* SmTc$_{2}$ in P6$_{3}$/mmc, No. 194: PBE (remark: 4f moments left out) magnetization M 0.00 μB per atom
* ordered In$_{0.5}$Ga$_{0.5}$Te in C2/m, No. 12: r2SCANh magnetization M 0.00 μB per atom
* La$_{2}$ScCrO$_{6}$ in C2/c, No. 15: r2SCAN largest atom-resolved magnetic moment 2.37 μ_B, volume magnetization μ$_{0M}$ 0.00 T, lowest energy among non-FM spin configurations, referenced to FM -45 meV per magnetic atom
* V$_{3}$NiPt$_{2}$ in P4/mmm, No. 123: r2SCAN mean atomic volume 13.5 Å3/atom
* SmIrIn$_{5}$ in P4/mmm, No. 123: r2SCAN mean atomic volume 23.2 Å3/atom
* RhGeO$_{4}$ in I4$_{1}$md, No. 109: r2SCAN mass density 6.71 g/cc, energy above the lowest-energy combination of other phases 23 meV atom⁻¹, atomization energy per atom 4.81 eV/atom, DOS at E$_{F}$ 0.13 per eV per atom
* NaFeS$_{2}$ in I$\bar{4}$2d, No. 122, transition: Néel: r2SCAN fit to orders, mean field mean-field Néel temperature T_N from energy mapping 1943 K
* EuIrSi$_{3}$ in I4mm, No. 107: r2SCAN E$_{f}$ -0.77 eV/atom
* LaAuGa$_{3}$ in I4mm, No. 107: r2SCAN mean atomic volume 20.5 Å3/atom
* tetragonal CeCo₂B₂N in I4/mmm: r2SCAN mean atomic volume 10.6 Å3/atom
* BaIn$_{2}$P$_{2}$ in P2$_{1}$/m, No. 11: r2SCAN mean atomic volume 27.8 Å3/atom [experiment: volume 26.92 Å³/atom (90 K, diffraction)]
* NaNbB$_{4}$ in P6/mmm, No. 191: PBE E$_{f}$ -0.37 eV/atom
* LuMn$_{2}$C$_{2}$ in P$\bar{3}$m1, No. 164: r2SCAN mass density 9.08 g/cc, energy above the lowest-energy combination of other phases 26 meV atom⁻¹, atomization energy per atom 5.48 eV/atom, DOS at E$_{F}$ 0.47 per eV per atom
* Ba3ZnTa2O9 in P-3m1: r2SCAN ε$_{∞}$ (r2SCAN) 4.46
* Y2Te3 in Fddd: r2SCAN shear modulus G 22 GPa, tensile modulus 54 GPa
* RbMn$_{2}$Cl$_{5}$ in P6/mmm, No. 191: r2SCAN+U mean atomic volume 37.6 Å3/atom